First-principles data

We ran HSEsol on a nanosheet of WSSe and found that its theoretical VBM–CBM gap is 2.40 eV.
When L11 NiCu (R-3m) is calculated with GGA-PBE (remark: doubtful), the DOS within ~0.2 eV of E_F is 0.835 states/eV per atom.
When Sn6AgCuAu4 (P3m1) is calculated with r²SCAN, the DOS within ~0.4 eV of E_F is 0.319 states/eV per atom.
When Sb2SSeTe (R3m) (+1.5% biaxial strain in the (0001) plane) is calculated with PBE+D3(BJ), the average electron effective mass is 0.22 m_0.
When AuSc2NaO4 (C2/m) (-2.4% [100] uniaxial strain, lateral dimensions fixed) is calculated with MACE-MPA-0 (machine-learned potential), the energy relative to the unstrained structure is 7.036 meV per atom and the axial stress under uniaxial loading (tensile positive) is -6.692 GPa.
We ran GW (G0W0@PBE) on AlGaN2 (P3m1) and found that its theoretical VBM–CBM gap is 4.06 eV.
We ran GGA-PBEsol on GeSi2C2Sn (P3m1) (+3.6% biaxial strain in the (0001) plane) and found that its lattice constant a is 3.614 Å, its cell parameter along the c axis is 8.626 Å, its D_calc is 4.622 g/cm3, its mean nearest-neighbour distance is 2.006 Å, its shortest center-to-vertex distance in the Si coordination polyhedron is 1.863 Å and its maximum distance from Si to its first-shell neighbors is 2.157 Å.
We ran SevenNet-l3i5 (machine-learned potential) on SnHf3O8 (C2/c) and found that its formation energy from the elements is -2.99 eV/atom.
When Ti2NbMoO8 (C2/m) (under biaxial strain of -3% in the (010) plane) is calculated with GGA-PBEsol, the DOS within ~0.4 eV of E_F is 0.426 states/eV per atom, the spin polarisation of the electronic states near the Fermi level is 24.93 %, the largest on-site spin moment is 1.449 μB, the energy relative to the unstrained structure is 22.87 meV per atom and the ⟨σ_∥⟩ (tension positive) is -10.99 GPa.
When AlGaO3 (R32) is calculated with HSE06@PBE, the theoretical VBM–CBM gap is 5.47 eV. Experimentally, AlGaO3 (alloy, R-3c) has a band gap of 6.45 eV (film, XPS energy-loss onset).
When LiH2OCl (Cmcm) (under biaxial strain of +1.5% in the (100) plane) is calculated with WC, the average electron effective mass is 0.46 m_0.
We ran GGA-PBEsol on Ge3Si5 (Cm) (uniaxial strain ∥ [100]: +2%) and found that its lattice constant a is 13.18 Å, its length of lattice vector b is 3.893 Å, its cell parameter along the c axis is 6.723 Å, its D_calc is 3.507 g/cm3, its mean nearest-neighbour distance is 2.373 Å and its shortest center-to-vertex distance in the Si coordination polyhedron is 2.348 Å.
We ran GGA-PBE on Li2MnCoAs2 (P-4m2) (-1.6% uniaxial strain along [100]) (remark: doubtful) and found that its theoretical VBM–CBM gap is 0.00 eV.
We ran GGA-PBEsol on RbNb4O5F (P4/mmm) and found that its DOS within ~0.4 eV of E_F is 0.237 states/eV per atom.
When Ti2CrN3 (P-3m1) (+6.75% shear strain between [1-100] and [0001]) is calculated with LDA, the theoretical VBM–CBM gap is 0.00 eV.
When ZrHfO4 (P-4m2) is calculated with WC, the volume is 11.0 A^3/atom.
When Re3B (Cmcm) (under 4 GPa) is calculated with PBE+rVV10L, the volume is 12.4 A^3/atom. In the lab, Re3B (Cmcm) at ambient pressure shows a volume of 12.21 Å³/atom (diffraction).
When SrTiO3 (P4mm) (at 5 GPa) is calculated with GGA-PBEsol (remark: doubtful), the ε_s is 452.0. Experiment gives SrTiO3 (Pm-3m) at ambient pressure a static permittivity of 300 (microwave).
When Si3Ge2 (R-3m) is calculated with rev-vdW-DF2, the DOS within ~0.2 eV of E_F is 0.430 states/eV per atom.
When CaCl2 (Fm-3m) is calculated with GGA-PBEsol, the lowest zone-center optical phonon frequency (negative if imaginary) is 158.6 cm⁻¹ and the ⟨ε_∞⟩ is 3.224.
When InGa3O6 (Cm) (under 7.5 GPa) is calculated with GGA-PBE, the theoretical VBM–CBM gap is 2.00 eV. Experimentally, (In0.25Ga0.75)2O3 (alloy) has a band gap of 4.55 eV (PLD film).
We ran GGA-PBE on Al2YLuO6 (R32) (under biaxial strain of +2% in the (0001) plane) and found that its out-of-plane strain normal to (0001) is -0.925 %.
When Al2Ge4O11 (P-1) (-0.5% uniaxial strain along [010]) is calculated with r2SCAN+D3(BJ), the volume is 13.4 A^3/atom.
When cubic Li3Bi (Fm-3m) is calculated with MACE-MPA-0 (machine-learned potential) (remark: without LO-TO splitting), the highest optical phonon frequency at Γ is 320 cm⁻¹.